Computed values

TiNbCo4 in F-43m, Ru substituting for Co, 1 in 16 / r²SCAN+rVV10 / density of states within about 0.4 eV of the Fermi level: 1.168 states/eV per atom / spin polarisation near the Fermi level: 0.67 % / largest spin moment on one atom: 1.545 μB
Ta2NbSi6 in C222, Al_Si (next to 3 Nb, 9 Si and 2 Ta), dopant: Al, 4.17% / DFT-r2SCAN / density of states within about 0.4 eV of the Fermi level: 0.286 states/eV per atom
HfSnO4 in Cmmm, Hf_Sn^{0}, supercell of 24 atoms / DFT-PBE / mean outward shift of the defect site's first shell of neighbours: -0.001 Å / largest shift of a host atom: 0.008 Å
Ti2Ag in I4/mmm, (110) surface, 12.1 Å thick film / DFT (LDA) / calculated band gap: 0.00 eV
ordered Cd0.5Zn0.5S in P3m1 / PBEsol+D3 / calculated widest gap near the Fermi level: 1.299 eV / calculated gap between filled and empty levels: 1.299 eV
ZrMoP in P-62m, (10-10) surface, 17.9 Å thick film / DFT-PBE / work function: 3.29 eV
2H-MoSe2 in P63/mmc, Mo_Se^{0}, 24-atom supercell, Mo-rich conditions / DFT (LDA) (remark: doubtful: it includes the strain energy of another functional's geometry) / formation energy: 4.37 eV
TaMo in R-3m / r²SCAN+rVV10 / density of states within about 0.4 eV of the Fermi level: 0.770 states/eV per atom
ordered InP0.5As0.5 in I-42d, (110) surface, 6.3 Å thick film / PBE+D3(BJ) / ionization energy: 4.97 eV
In2AlSb3 in I-4m2, (100) surface, 6.8 Å thick film / rSCAN / ionization energy: 4.92 eV
LuNi2B2C in I4/mmm, (100) surface, 6.9 Å thick film / DFT-PBEsol / work function: 4.39 eV
Y2CuAu in Fm-3m / DFT-r2SCAN / volume: 22.0 Å³ per atom
ordered Sb2Se1.5Te1.5 in P-1 / PET-OMAD-S (machine-learned potential) / lowest optical phonon at the zone centre (negative if imaginary): 37.81 cm⁻¹
rutile-type SiO2 / DFT-HSE06 / calculated widest gap near the Fermi level: 7.492 eV / calculated gap between filled and empty levels: 7.492 eV; vs measured: optical gap = 8.75 eV (single crystal, 290 K, optical absorption threshold)
BiSbSe2Te, Se_Te^{0} (next to 2 Bi and 4 Sb) in a sheet, supercell of 20 atoms / DFT-PBE / electron affinity: 4.63 eV
PdAg2, (001) surface slab, thickness ≈ 9 Å, indexed as {110} in the underlying cubic cell / DFT (LDA) / density of states at the Fermi level: 0.289 states/eV per atom
PtNiGeSi in P21/m, (010) surface, 5.3 Å thick film / DFT-r2SCAN (remark: doubtful: the cell's symmetry or starting geometry may have kept it from a lower structure) / mean distance to the nearest neighbour: 2.308 Å / distance between the film's outermost nuclei: 3.689 Å / shortest distance between two atoms: 2.222 Å
Ga4Se3S in P3m1, under +2% of biaxial strain in the (0001) plane / PBE+D3(BJ) / lattice constant a: 3.813 Å / lattice constant c: 15.53 Å
Ge2BiSbTe5 in Cm, Sb_Bi^{0}, 36-atom host supercell, chemical potentials taken from the elemental phases / DFT (LDA) (remark: doubtful: it includes the strain energy of another functional's geometry) / formation energy: 0.17 eV
ScAlN2 in P-6m2, (11-20) surface, 3.5 Å film / DFT (LDA) / ionization energy: 3.95 eV
AuMn in Pm-3m, Mn_Au^{0}, 32-atom supercell, Au-rich conditions / DFT-PBEsol / formation energy: 1.26 eV
TaNb2C3 in Immm / PET-MAD-S 1.6 (machine-learned potential) / formation energy: -0.71 eV per atom
TiSiN2O in Cc, (010) surface, 11.6 Å thick film / PW91 / electron affinity: 3.23 eV
Cs2NF, (100) surface slab, around 7 Å in thickness, indices relative to the ordered structure's axes / DFT-PBEsol / calculated band gap: 0.67 eV